Calculated properties

Within r2SCAN, In5GaPSb5 (space group Cm) is found to have a lattice constant a of 14.94 Å, a lattice constant b of 4.502 Å and a lattice constant c of 12.80 Å.
The point defect Cu_Fe (8-fold site) in Fe6SnSi (space group P4/mmm) (site fraction 1/24) was studied in PBEsol, where its lattice constant a equals 3.963 Å, its lattice constant c equals 5.991 Å, its mean distance from the doped site to its 8 nearest neighbours equals 2.396 Å and its change in volume per atom equals 0.158 %.
MnPd5As (space group P4/mmm) was studied in r2SCAN, where its lattice constant a equals 3.965 Å and its lattice constant c equals 6.932 Å.
Cd8S4SeTe3 (space group P1) was studied in PBEsol, where its lattice constant a equals 4.318 Å, its lattice constant b equals 8.280 Å and its lattice constant c equals 13.41 Å.
Within PBEsol, GdCoSi3 (space group I4mm) is found to have a lattice constant a of 4.029 Å and a lattice constant c of 9.463 Å.
Rb2NaP (space group P63/mmc) was studied in r2SCAN, where its lattice constant a equals 5.302 Å and its lattice constant c equals 11.13 Å.
Within HSE06, Ba2SnTe3 (space group P-3m1) is found to have a lattice constant a of 4.827 Å and a lattice constant c of 11.86 Å.
Ga substituting for Si in Ag2ZnSiS4 (space group Pmn21) (1 in 4) was studied in r2SCAN, where its lattice constant a equals 7.330 Å, its lattice constant b equals 7.061 Å, its lattice constant c equals 6.464 Å, its mean distance from the doped site to its 4 nearest neighbours equals 2.274 Å and its change in volume per atom equals 0.657 %.
chalcopyrite MgGeAs2 was studied in r2SCAN, where its lattice constant a equals 5.966 Å and its lattice constant c equals 11.09 Å.
In the lab, CsBiNb2O7 (Pmc21) shows a = 11.38, b = 5.423, c = 5.495 Å (295 K, powder neutron diffraction, on the paper's own axes). Within HSE06, CsBiNb2O7 (space group Pmc21) is found to have a lattice constant a of 11.58 Å, a lattice constant b of 5.419 Å and a lattice constant c of 5.502 Å.
The point defect B_Si (site 2 of 3) in TiSi3O8 (space group P3) (site fraction 1/9) was studied in r2SCAN, where its lattice constant a equals 5.086 Å, its lattice constant c equals 8.807 Å, its mean distance from the doped site to its 4 nearest neighbours equals 1.451 Å and its change in volume per atom equals -5.050 %.
Within r2SCAN, La2RuNi3As4 (space group C222) is found to have a lattice constant a of 5.985 Å, a lattice constant b of 5.987 Å and a lattice constant c of 9.677 Å.
The point defect N_O (site 1 of 8) in Mg3ZnO4 (space group R3m) (12.5% N doping) was studied in r2SCAN, where its lattice constant a equals 2.957 Å, its lattice constant c equals 59.87 Å, its mean distance from the doped site to its 6 nearest neighbours equals 2.129 Å and its change in volume per atom equals -0.078 %.
Within r2SCAN, RuRhCo (space group I4mm) is found to have a lattice constant a of 2.661 Å and a lattice constant c of 10.86 Å.
Within r2SCAN, ZrBi (space group P4/nmm) is found to have a lattice constant a of 4.002 Å, a lattice constant c of 6.461 Å, a density of 9.636 g/cm³, a mean distance to the nearest neighbour of 3.018 Å and a shortest distance between two atoms of 3.018 Å.
Within r2SCAN, the point defect Si_Al in B20 PdAl (site fraction 1/16) is found to have a lattice constant a of 4.858 Å, a mean distance from the doped site to its 7 nearest neighbours of 2.562 Å and a change in volume per atom of -0.382 %.